First-principles data

rhombohedral BaMgPtAg [#160] by r2SCAN -> cell volume per atom 26.2 Å^3/atom
monoclinic TlF4 [#12] by r²SCAN+rVV10 -> cell volume per atom 15.4 Å^3/atom
monoclinic CaAg2RhF8 [#10] by r2SCAN -> cell volume per atom 14.0 Å^3/atom
monoclinic Na2CoTeO6 [#9] by r²SCAN+U -> cell volume per atom 11.7 Å^3/atom
orthorhombic Sc5TiRu6 [#71] by r2SCAN -> cell volume per atom 15.9 Å^3/atom
monoclinic Zr3Mn8Si [#8] by r2SCAN -> cell volume per atom 15.5 Å^3/atom
tetragonal CoSn4 [#142] by r2SCAN -> cell volume per atom 22.3 Å^3/atom
monoclinic Ce2WMoN6 [#14] by r2SCAN -> cell volume per atom 12.1 Å^3/atom
AgCu2PdCl6 [R-3] by r²SCAN+rVV10 -> cell volume per atom 20.8 Å^3/atom
triclinic MgMn5O9F [#1] by r²SCAN+U -> cell volume per atom 11.6 Å^3/atom
hexagonal YNi6Si4 [#187] by r2SCAN -> cell volume per atom 12.4 Å^3/atom
orthorhombic LaCoGe [#62] by r2SCAN -> cell volume per atom 19.7 Å^3/atom; vs measured: LaCoGe (P4/nmm): volume = 20.60 Å³/atom (diffraction)